{"compound": "1T-ZrTe₂", "system": "Zr-site Ag (Ag_Zr), on 1 of 9 sublattice sites", "method": "rVV10", "a-axis lattice constant [Å]": 4.031, "unit-cell edge length c [Å]": 6.675, "average of the 6 shortest interatomic distances from the doping site [Å]": 2.974, "per-atom volume change ΔV/V0 [%]": -0.240}
{"compound": "CdI₂", "space_group": "P-3m1", "method": "HSE06+D3", "a-axis lattice constant [Å]": 4.276, "unit-cell edge length c [Å]": 56.45, "D_calc [g/cm3]": 5.444, "nearest-neighbor distance averaged over all atoms [Å]": 3.001, "mean layer spacing [Å]": 7.056, "expt.": "a = 4.24, c = 54.68 Å (diffraction); CdI2 (hexagonal): density 5.64 g/cm³ (298 K)"}
{"compound": "delafossite AlCuO₂", "space_group": "R-3m", "system": "Al-site Zn (Zn_Al), on 1 of 7 sublattice sites", "method": "DFT-r2SCAN", "a-axis lattice constant [Å]": 2.878, "unit-cell edge length c [Å]": 16.89, "average of the 6 shortest interatomic distances from the doping site [Å]": 2.059, "per-atom volume change ΔV/V0 [%]": 2.032}
{"compound": "SiO₂", "space_group": "Ibam", "system": "Si-site Ir (Ir_Si) (site 1 of 2), on 1 of 12 sublattice sites", "method": "DFT-HSE06", "a-axis lattice constant [Å]": 5.087, "length of lattice vector b [Å]": 10.80, "unit-cell edge length c [Å]": 9.019, "average of the 4 shortest interatomic distances from the doping site [Å]": 1.893, "per-atom volume change ΔV/V0 [%]": 1.197}
{"compound": "Sc4Ru3Co", "space_group": "Fmmm", "method": "DFT-r2SCAN", "a-axis lattice constant [Å]": 6.344, "length of lattice vector b [Å]": 6.365, "unit-cell edge length c [Å]": 12.71, "D_calc [g/cm3]": 7.012, "nearest-neighbor distance averaged over all atoms [Å]": 2.746, "mean separation ⟨d⟩ between cobalt and its 8 closest neighbors [Å]": 2.749}
{"compound": "La4Au3Li", "space_group": "Pmm2", "method": "DFT-r2SCAN", "a-axis lattice constant [Å]": 3.997, "length of lattice vector b [Å]": 4.856, "unit-cell edge length c [Å]": 11.54, "D_calc [g/cm3]": 8.552, "nearest-neighbor distance averaged over all atoms [Å]": 3.077, "mean separation ⟨d⟩ between lithium and its 9 closest neighbors [Å]": 3.178}
{"compound": "TiCu2Sb", "space_group": "P4/mmm", "system": "As substituting for Sb, 1 in 8", "method": "DFT-r2SCAN", "a-axis lattice constant [Å]": 3.877, "unit-cell edge length c [Å]": 4.023, "average of the 12 shortest interatomic distances from the doping site [Å]": 2.739, "per-atom volume change ΔV/V0 [%]": -1.253}
{"compound": "NbO", "space_group": "Pm-3m", "system": "Nb-site W (W_Nb), doped with 4.17% tungsten", "method": "DFT-r2SCAN", "a-axis lattice constant [Å]": 4.213, "average of the 4 shortest interatomic distances from the doping site [Å]": 2.078, "per-atom volume change ΔV/V0 [%]": -0.373}
{"compound": "InGa3Al2P6", "space_group": "Pmm2", "system": "S substituting for P (site 6 of 6), 16.7% S", "method": "DFT-r2SCAN", "a-axis lattice constant [Å]": 3.926, "length of lattice vector b [Å]": 3.992, "unit-cell edge length c [Å]": 16.25, "average of the 4 shortest interatomic distances from the doping site [Å]": 2.384, "per-atom volume change ΔV/V0 [%]": 0.274}
{"compound": "B11 AgTi", "space_group": "P4/nmm", "system": "Ag-site W (W_Ag), on 1 of 16 sublattice sites", "method": "DFT-r2SCAN", "a-axis lattice constant [Å]": 2.905, "unit-cell edge length c [Å]": 8.098, "average of the 12 shortest interatomic distances from the doping site [Å]": 2.895, "per-atom volume change ΔV/V0 [%]": -0.301}
{"compound": "VO2", "system": "(110) film, about 13 Å thick", "method": "DFT-PBEsol", "a-axis lattice constant [Å]": 2.801, "length of lattice vector b [Å]": 6.416, "nearest-neighbor distance averaged over all atoms [Å]": 1.829, "z_max − z_min of the atomic positions [Å]": 12.34}
{"compound": "NbTaCAs", "space_group": "P6₃mc", "system": "Ta-site Ti (Ti_Ta), on 1 of 8 sublattice sites", "method": "DFT-r2SCAN", "a-axis lattice constant [Å]": 3.332, "unit-cell edge length c [Å]": 11.84, "average of the 3 shortest interatomic distances from the doping site [Å]": 2.194, "per-atom volume change ΔV/V0 [%]": -0.461}